First-principles data

| crystal | space group | case | theory | remark | result | experiment |
|---|---|---|---|---|---|---|
| TiMoN | P3m1 | - | PET-OMat-S (machine-learned potential) | - | elastic constant C44 70.51 GPa; Poisson's ratio (Hill average) 0.300; longitudinal speed of sound in a polycrystal 7.129 km/s; transverse speed of sound in a polycrystal 3.808 km/s; elastic Debye temperature 548.6 K | - |
| hexagonal ordered TiCoGe0.5Si0.5 | P-6 | +3% uniaxial strain parallel to [0001] | DFT (PBEsol) | - | density of states within about 0.4 eV of the Fermi level 0.734 states/eV per atom; energy relative to the unstrained cell 6.739 meV/atom; uniaxial stress, positive in tension 5.952 GPa | - |
| W2Mn3Si | P63/mmc | spins alternating (0001) planes | DFT (r2SCAN) | - | theoretical band gap 0.00 eV | - |
| monoclinic GeSi3C3Sn | Pm | +0.75% uniaxial strain parallel to [001] | DFT (PBE) | - | volume 14.4 Å³ per atom | - |
| rhombohedral Al4HgNi | R-3m | - | DFT (PBEsol) | - | density of states within about 0.2 eV of the Fermi level 0.317 states/eV per atom | - |
| monoclinic Rb6ClBr5 | C2/m | ε_biax = -0.5% in the (100) plane | DFT (PBEsol) | - | electron effective mass 0.31 electron masses | - |
| epsilon-InSe | P-6m2 | ε_biax = -1.5% in the (0001) plane | PBE+D4 | - | volume 28.7 Å³ per atom | - |
| orthorhombic GaIn2As3 | Imm2 | - | WC | - | theoretical band gap 0.00 eV | - |
| tetragonal ordered InP0.25As0.75 | I-42m | - | MACE-MPA-0 (machine-learned potential) | - | formation energy -0.25 eV per atom | - |
| tetragonal ordered In0.5Ga0.5As | P-4m2 | lattice parameters set to InGaP2 values | PBE0 | - | theoretical band gap 1.85 eV | unstrained In0.5Ga0.5As (alloy, F-43m): band gap 0.81 eV |
| orthorhombic SnOsO | Pmn2_1 | ε_biax = +2.4% in the (001) plane | MACE-MPA-0+D3(BJ) (machine-learned potential) | - | volume 15.2 Å³ per atom | - |
| GaSc4N5 | R-3m | - | PET-OMat-S (machine-learned potential) | - | volume 11.2 Å³ per atom | - |
| tetragonal Hg2FI | I4mm | - | DFT-LDA | doubtful: it includes the strain energy of another functional's geometry | formation energy -0.79 eV per atom | - |
| monoclinic ReMo3S6Se2 | Cm | (100)-plane biaxial strain: -2.25%, cell clamped out of plane | PBE+D3(BJ) | - | mean distance to the nearest neighbour 2.403 Å; shortest distance from Re to its first shell of neighbours 2.366 Å; longest distance from Re to its first shell of neighbours 2.537 Å | - |
| antiperovskite GaFe3N | Pm-3m | - | DFT (PBEsol) | - | density of states within about 0.2 eV of the Fermi level 0.814 states/eV per atom; spin polarisation near the Fermi level -14.05 %; largest spin moment on one atom 1.704 μB | - |
| hexagonal LiY6Ca | P-6m2 | - | vdW-DF2 | - | volume 32.9 Å³ per atom | - |
| orthorhombic ordered Ga0.8Al0.2P0.8As0.2 | Imm2 | (001)-plane biaxial strain: +1.6%, cell clamped out of plane | DFT (r2SCAN) | - | theoretical smallest direct gap 1.674 eV | - |
| monoclinic ordered AlAs0.875Sb0.125 | Pm | ε_biax = +1% in the (001) plane | GFN1-xTB (tight binding) | - | volume 22.3 Å³ per atom | - |
| SrAg4PBi | R3m | - | DFT (PBEsol) | - | volume 21.4 Å³ per atom | - |
| AgBr | Fm-3m | on the lattice of AgCl | HSE06@PBE | - | theoretical smallest direct gap 4.118 eV | unstrained AgBr (phase not stated): smallest direct gap 4.44 eV (4.2 K, exciton peak plus binding energy, optical absorption) |
| tetragonal InSc2N3 | P4/mmm | +1.5% uniaxial strain parallel to [001] | HSEsol | doubtful: the step to a band edge, which was taken from another method's bands, may not hold here | theoretical smallest direct gap 1.300 eV | - |
| hexagonal CdLiB2 | P-6m2 | P = 6 GPa | DFT (PBEsol) | - | density of states within about 0.2 eV of the Fermi level 0.210 states/eV per atom; mean Fermi velocity 8.945 10⁵ m/s | - |
| tetragonal ordered Hf0.25Zr0.25Ti0.5Se2 | P422 | - | hybrid DFT (HSE06) | - | theoretical smallest direct gap 0.531 eV | - |
| gamma′-Fe4C | Pm-3m | ferromagnetic configuration | DFT (PBE) | - | formation energy 0.12 eV per atom | - |
| trigonal VNb4TiN6 | P3m1 | - | MACE-MPA-0 (machine-learned potential) | - | shear modulus (Hill average) 98.14 GPa; Young's modulus (Hill average) 264.2 GPa; elastic constant C11 419.8 GPa; elastic constant C12 189.4 GPa; elastic constant C13 251.4 GPa; elastic constant C33 349.6 GPa | - |
| AlB2-type YB2 | P6/mmm | - | DFT (PBE) | - | lowest optical phonon at the zone centre (negative if imaginary) 353.2 cm⁻¹ | - |
| orthorhombic VCl2I2 | Cmmm | - | r2SCAN+D3(BJ) | - | magnetic moment 0.20 μB per atom | - |
| tetragonal ordered Hf0.25Zr0.75O2 | P-4m2 | - | HSE06@PBE | - | theoretical band gap 6.17 eV | - |
| PbWS2Se2 | Cm | - | rVV10 | - | density 6.658 g/cm³; mean distance to the nearest neighbour 2.521 Å; lattice constant a 13.32 Å; lattice constant b 3.541 Å; lattice constant c 7.332 Å; β of the conventional cell 117.9 ° | - |
| NbSi3C4 | P3m1 | - | DFT (PBE) | - | density of states within about 0.4 eV of the Fermi level 0.172 states/eV per atom | - |
| SnSiO4 | Cmmm | -1% biaxial strain in the (001) plane | DFT-LDA | - | lowest optical phonon at the zone centre (negative if imaginary) 125.1 cm⁻¹ | - |
| elpasolite CrKRb2F6 | - | - | DFT-LDA | - | volume 15.9 Å³ per atom | volume 17.14 Å³/atom (diffraction) |